First-principles data

| Compound | Space group | Case | measured | Theory | Remark | Result |
|---|---|---|---|---|---|---|
| orthorhombic MnTiCaSrO$_{6}$ | Pmmm, orthorhombic | -0.75% biaxial strain in the (001) plane | - | PET-OMat-S (machine-learned potential) | - | energy difference ΔE with respect to the unstrained lattice 1.373 meV atom⁻¹; mean in-plane stress (negative in compression) -2.554 GPa |
| trigonal Zn$_{2}$Cd$_{4}$S$_{3}$Se$_{3}$ | P3m1, trigonal | +1.5% biaxial strain in the (0001) plane, other dimensions held | - | DFT (PBE) | - | calculated E$_{g}$ (direct) 0.589 eV |
| rhombohedral AlInO$_{3}$ | R3, rhombohedral | +2.25% biaxial strain in the (0001) plane | - | DFT (PBEsol) | - | atomic volume 11.2 Å3/atom |
| monoclinic Ga$_{2}$ScPO$_{7}$ | Cm, monoclinic | -1.5% uniaxial strain along [010] | - | DFT-LDA | doubtful | hole eff. mass (directional harmonic avg.) 7.274 mₑ |
| tetragonal MoW$_{3}$S$_{12}$ | P4, tetragonal | - | - | r2SCAN meta-GGA | - | calculated bandgap 1.10 eV |
| orthorhombic tantalum(V) oxide | Pmmn, orthorhombic | - | - | DFT (PBE) | - | hole eff. mass (directional harmonic avg.) 2.286 mₑ |
| orthorhombic ReTiB | Fmmm, orthorhombic | - | - | MACE-MPA-0 (machine-learned potential) | - | atomic volume 11.9 Å3/atom |
| monoclinic Ge$_{2}$STe | Cm, monoclinic | -2% biaxial strain in the (001) plane | - | DFT (PBEsol) | - | energy difference ΔE with respect to the unstrained lattice 4.984 meV atom⁻¹; mean in-plane stress (negative in compression) -1.700 GPa |
| calcite-type aluminium orthoborate | - | - | a = 4.464, c = 13.745 Å (diffraction) | DFT (PBEsol) | - | mass density 3.576 g/cm3; average nearest-neighbor distance 1.492 angstrom; unit cell dimension a 4.480 angstrom; lattice parameter c 13.75 angstrom; average distance from the Al site to its 6 nearest neighbors 1.929 angstrom |
| monoclinic hafnium zirconate | Pc, monoclinic | - | - | DFT-LDA | doubtful: it includes the strain energy of another functional's geometry | ΔE$_{f}$ -3.92 eV/atom |
| Ti5ZrN6 | P-3m1 | - | - | LAK | doubtful: it includes the strain energy of another functional's geometry | ΔE$_{f}$ -1.79 eV/atom |
| InGaN2 | P-4m2 | - | - | PBE+D3(BJ) | - | min. optical phonon freq. at Γ (imag. as negative) 143.5 cm^-1 |
| R8 Si | R-3 | - | Si (Fd-3m): volume 20.02 Å³/atom (diffraction) | revPBE | - | atomic volume 18.4 Å3/atom |
| orthorhombic Zn$_{3}$SSe$_{2}$ | Cmc2$_{1}$, orthorhombic | -3% biaxial strain in the (100) plane | - | r2SCAN meta-GGA | - | unit cell dimension a 12.13 angstrom; cell length b 6.608 angstrom; lattice parameter c 6.261 angstrom; mass density 5.109 g/cm3; average nearest-neighbor distance 2.348 angstrom; minimum first-shell coordination distance d$_{min}$ of S 2.307 angstrom |
| cubic Bi$_{12}$Os$_{4}$La | Im$\bar{3}$, cubic | - | - | DFT (PBE) | - | calculated bandgap 0.00 eV |
| orthorhombic Ga$_{2}$SnO$_{4}$ | Ama2, orthorhombic | - | - | DFT (PBE) | - | calculated bandgap 2.93 eV |
| tetragonal indium zinc sulfide | I$\bar{4}$, tetragonal | - | - | r2SCAN meta-GGA | - | electron band mass 0.22 mₑ |
| rhombohedral dichromium triselenide | R$\bar{3}$, rhombohedral | - | a = 6.25, c = 17.28 Å (diffraction); Cr2Se3 (M (monoclinic, I2/m), C2/m): density 5.8 g/cm³ | DFT (PBE) | - | unit cell dimension a 6.345 angstrom; lattice parameter c 17.61 angstrom; mass density 5.531 g/cm3; average nearest-neighbor distance 2.523 angstrom |
| cubic Pt$_{2}$Th | Fd$\bar{3}$m, cubic | - | - | DFT-LDA | - | average DOS within approximately ±0.2 eV of the Fermi level 0.843 states/eV per atom |
| tetragonal TiSnPb$_{2}$O$_{6}$ | P4mm, tetragonal | -1.2% uniaxial strain along [110] | - | DFT (PBE) | - | electron band mass 0.54 mₑ |
| CaZnO2 | P-4m2 | -1.5% biaxial strain in the (001) plane | - | rigid-ion Morse (force field) | doubtful: it relaxed to a cell whose proportions differ from the given one's by over 8% | energy difference ΔE with respect to the unstrained lattice 4.694 meV atom⁻¹; mean in-plane stress (negative in compression) -3.664 GPa |
| trigonal W$_{3}$NbS$_{2}$Se$_{6}$ | P3m1, trigonal | - | - | vdW-DF | doubtful: it includes the strain energy of another functional's geometry | ΔE$_{f}$ -0.66 eV/atom |
| rhombohedral BFO | R3c, rhombohedral | -2.25% biaxial strain in the (0001) plane | - | DFT (PBE) | doubtful | electron band mass 6.11 mₑ |
| orthorhombic PdHfSi | Pnma, orthorhombic | +1.5% shear strain between [001] and [010] | - | PET-MAD-S 1.6 (machine-learned potential) | - | energy difference ΔE with respect to the unstrained lattice 1.078 meV atom⁻¹; stress in shear 1.429 GPa |